[DFT-LDA] ScBN2 (Pmm2), on the lattice of AlBN2: DOS near E_F (about ±0.2 eV) = 0.184 states/eV per atom
[DFT (PBE)] Fe3CoMn3 (Cm) (remark: doubtful): DOS near E_F (about ±0.2 eV) = 1.526 states/eV per atom
[r2SCAN meta-GGA] PdAu3Cu (P3m1): DOS near E_F (about ±0.2 eV) = 0.318 states/eV per atom
[DFT (PBE)] Nb3CN2 (P-6m2): DOS near E_F (about ±0.2 eV) = 0.416 states/eV per atom
[DFT (PBE)] rhombohedral Sb (R-3m), -3% biaxial strain in the (10-10) plane, other dimensions held (remark: doubtful): DOS near E_F (about ±0.2 eV) = 0.090 states/eV per atom
[rev-vdW-DF2] niobium mononitride (NbN) (Fm-3m): DOS near E_F (about ±0.2 eV) = 0.497 states/eV per atom, Fermi-surface average of v_F = 8.201 10⁵ m/s, polycrystalline shear modulus in the Voigt-Reuss-Hill approximation = 126.9 GPa, Young's modulus (Voigt–Reuss–Hill average) = 335.6 GPa, energy relative to the I41md phase = 139.9 meV/atom, ν (Hill average) = 0.322 [expt.: shear modulus = 165 GPa (Voigt average of elastic constants measured by neutron scattering), Young's modulus = 360 GPa (cubic, 298 K), Poisson's ratio = 0.26 (sound velocity)]
[r2SCAN meta-GGA] WMo (Cmmm), -2% biaxial strain in the (001) plane (remark: doubtful: the k-mesh, or the interpolation on it, may be too coarse): DOS near E_F (about ±0.2 eV) = 0.515 states/eV per atom
[PBE+D3(BJ)] WReS3Te (P3m1): DOS near E_F (about ±0.2 eV) = 0.446 states/eV per atom, spin polarization near E_F = 5.42 %, largest on-site spin moment = 0.231 μB
[DFT (PBEsol)] Pd6Ge2Si (P-6), -1.2% biaxial strain in the (0001) plane: DOS near E_F (about ±0.2 eV) = 0.206 states/eV per atom, ΔE vs. the undeformed cell = 1.540 meV/atom, avg. in-plane stress (+ = tension) = -1.297 GPa
[DFT (PBEsol)] PbZnSe2 (R-3m), with the lattice vectors of PbZnS2: DOS near E_F (about ±0.2 eV) = 0.090 states/eV per atom
[LDA (VWN)] Co2NiCu (P-6m2): DOS near E_F (about ±0.2 eV) = 0.985 states/eV per atom, Fermi-surface average of v_F = 3.011 10⁵ m/s, spin polarization near E_F = -65.70 %, largest on-site spin moment = 1.670 μB
[DFT (PBEsol)] FePtNi2 (R-3m): DOS near E_F (about ±0.2 eV) = 1.048 states/eV per atom, Fermi-surface average of v_F = 3.248 10⁵ m/s, spin polarization near E_F = -63.31 %, largest on-site spin moment = 2.666 μB